Simulation summary

crystal & space group & measured & functional & result \\
\hline
potassium aluminum sulfate (KAl(SO$_4$)$_2$) & P$\bar{3}$m1 & KAl(SO4)2 (P321): volume = 12.72 Å³/atom (diffraction) & r2SCAN & volume 14 Å³/atom \\
MnTc2N3 & P4/mmm & - & r2SCAN & volume 11 Å³/atom \\
MnRu$_2$O$_6$ & P4$_2$/mnm & - & r2SCAN+U & density 6.32 g/cm³; energy above competing phases 9 meV/atom; states at Fermi level 0.56 per eV per atom \\
CsTl4Cl5 & Cmcm & - & PBE & formation energy -1.2 eV/atom \\
FeRuO$_3$F$_2$ & Cc & - & r2SCAN & energy above competing phases 41 meV/atom \\
copper(II) hexafluorozirconate (CuZrF$_6$) & P$\bar{1}$ & - & r2SCAN & formation energy -3.2 eV/atom \\
LiGdPb$_3$Bi$_3$ & R$\bar{3}$m & - & r2SCAN & volume 29 Å³/atom \\
Mg$_2$InAlS$_4$ & I$\bar{4}$2m & - & r2SCAN & net magnetic moment 0.0 μB/atom \\
Ba3Hf2ZrO9 & P4/mmm & - & HSE06 & net magnetic moment 0.0 μB/atom \\
antiperovskite MgCo$_3$C & - & - & r2SCAN & largest atomic moment 1.23 μB; magnetisation 0.00 T; size of the spin polarisation at Fermi level 0.0 %; lead of parallel spins over the best other order -34 meV per magnetic atom \\
La2Fe2O3S2 & I4/mmm & - & HSE06 & theoretical band gap 2.8 eV \\
LaNiO3 & R-3c & density = 7.212 g/cm³ (perovskite, from unit-cell volume) & r2SCAN+U+rVV10 & density 7.24 g/cm³; energy above competing phases -59 meV/atom; states at Fermi level 0.13 per eV per atom \\